Computed values

* RbFeCl4 (P21): r2SCAN+U+rVV10 volume 28.7 Å^3/atom; vs measured: RbFeCl4 (Pnma): volume 31.08 Å³/atom (293 K, diffraction)